First-principles data

PBE+U run on monoclinic LiAg2FeF6 (P2_1/c) finished: largest local magnetic moment (spin contribution) = 4.420 μB
LDA run on cubic perovskite SrRuO3 finished: total magnetic moment per atom = 0.2 Bohr magnetons per atom; vs expt.: SrRuO3 (Pnma): saturation moment per atom 0.32 μB
MACE-MPA-0 (machine-learned potential) run on monoclinic MgZn2O3 (Cc), -3% uniaxial strain parallel to [001] finished: cell volume per atom = 12 A^3/atom
BLYP run on orthorhombic WTi3Si4 (Pmm2), -4.5% uniaxial strain parallel to [001] finished: calculated VBM–CBM gap = 0.0 eV
PBE run on 2H-CuInO2, +2.4% equibiaxial strain in (0001) finished: lowest optical phonon frequency at Γ (imaginary shown as negative) = 36.73 1/cm
LDA run on SnO, sheet, +1.5% biaxial strain in its plane finished: calculated VBM–CBM gap = 2.6 eV
PBE run on YCo3B2 (P6/mmm), +3% biaxial strain in the (0001) plane, other dimensions held finished: average nearest-neighbor distance = 2.263 Å, minimum first-shell distance around Y = 2.974 Å, maximum first-shell bond length around yttrium = 3.024 Å
PBEsol run on tetragonal Ba2PbZr3O9 (P4/mmm) finished: calculated lowest direct bandgap = 3.365 eV
PBE+D3(BJ) run on Sb2OTe2, nanosheet finished: directional harmonic mean hole mass ⟨1/mh*⟩⁻¹ = 0.469 m_e
PBE0 run on monoclinic ordered Hf0.25Zr0.5Ti0.25O2 (P2), ordered P2 structure with 75% unlike-atom pairs finished: calculated VBM–CBM gap = 5.3 eV
PBE+U run on monoclinic Na2Ti3VO9 (C2/m) finished: lattice parameter along the a axis = 17.24 Å, b = 3.763 Å, lattice constant c = 12.13 Å, β (conventional cell) = 106.2 deg
r²SCAN+rVV10 run on tetragonal V2MoS6 (P4_2/mnm), pressure: 15 GPa finished: calculated VBM–CBM gap = 0.0 eV
rev-vdW-DF2+U run on CdCoSe2 (Cm) finished: total magnetic moment per atom = 0.0 Bohr magnetons per atom
LDA run on monoclinic ordered Ge0.5Si0.5O2 (P2_1), +1% equibiaxial strain in (001) finished: average electron effective mass = 0.54 m_e
CHGNet 0.3.0 (machine-learned potential) run on Ge2SiC (R3m), at 9 GPa finished: cell volume per atom = 14 A^3/atom
LDA run on trigonal ordered MoS0.5SeTe0.5 (P3m1), -0.75% equibiaxial strain in (0001) finished: average electron effective mass = 0.52 m_e
PBEsol run on hexagonal LiNa2CuSe2 (P-6m2), +1% equibiaxial strain in (0001) finished: ε⊥ (normal to the (0001) plane) = -1.086 %
PBE run on tetragonal ordered HfGe0.5Si0.5O4 (I-4m2), constrained to the Hf2SnSiO8 lattice finished: average electron effective mass = 0.52 m_e
PBEsol run on monoclinic Ti2WPtSi4 (Pm), pressure: 4 GPa finished: electronic density of states near the Fermi level (within about 0.2 eV) = 0.424 states/eV per atom
PBE run on Sn2ZnO3, sheet, +4% biaxial strain in its plane finished: E_strain = 20.30 meV atom⁻¹, mean normal membrane stress (tension positive) = 2.131 N/m
PBE0@PBE run on tetragonal ZrSi3O8 (P-4m2), pressure: 12 GPa finished: calculated lowest direct bandgap = 6.271 eV
PBE run on orthorhombic Cd3SeTe2 (Imm2), constrained to the Hg3SeTe2 lattice finished: average nearest-neighbor distance = 2.770 Å, Cd-site bond length averaged over the 4 nearest neighbours = 2.829 Å
SevenNet-l3i5 (machine-learned potential) run on rhombohedral ordered RuGe0.125Si0.875 (R3) finished: cell volume per atom = 14 A^3/atom
r²SCAN+rVV10 run on hexagonal AsS (P6_3/mmc) (remark: doubtful: it includes the strain energy of another functional's geometry) finished: ΔE (vs. P21/c phase) = 515.0 meV atom⁻¹
HSE03 run on Zn6S3Se2Te (P3m1) finished: calculated lowest direct bandgap = 0.934 eV
PBE run on tetragonal MnFePtNi9 (P4mm) (remark: doubtful: it includes the strain energy of another functional's geometry) finished: ΔEf = -0.1 eV per atom
LAK run on HfTiGe2 (Pmmn) finished: electronic density of states near the Fermi level (within about 0.4 eV) = 0.428 states/eV per atom
rev-vdW-DF2 run on CdSnO2 (P4/nmm) finished: average electron effective mass = 0.55 m_e
PBE run on wurtzite MgTe (P63mc), +2.4% biaxial strain in the (11-20) plane finished: cell volume per atom = 35 A^3/atom; vs expt.: unstrained MgTe (P63mc): volume 32.42 Å³/atom (diffraction)
LDA run on hexagonal Ni2Ge (P6_3/mmc) finished: electronic density of states near the Fermi level (within about 0.2 eV) = 0.574 states/eV per atom
PBEsol run on orthorhombic AuCu3Sn4 (Pmma), -2% equibiaxial strain in (001) finished: electronic density of states near the Fermi level (within about 0.4 eV) = 0.331 states/eV per atom, E_strain = 6.639 meV atom⁻¹, mean biaxial stress (tension positive) = -2.350 GPa
AM05 run on Zr3O (R-3c), +1% uniaxial strain along [0001] (remark: doubtful) finished: electronic density of states near the Fermi level (within about 0.2 eV) = 0.438 states/eV per atom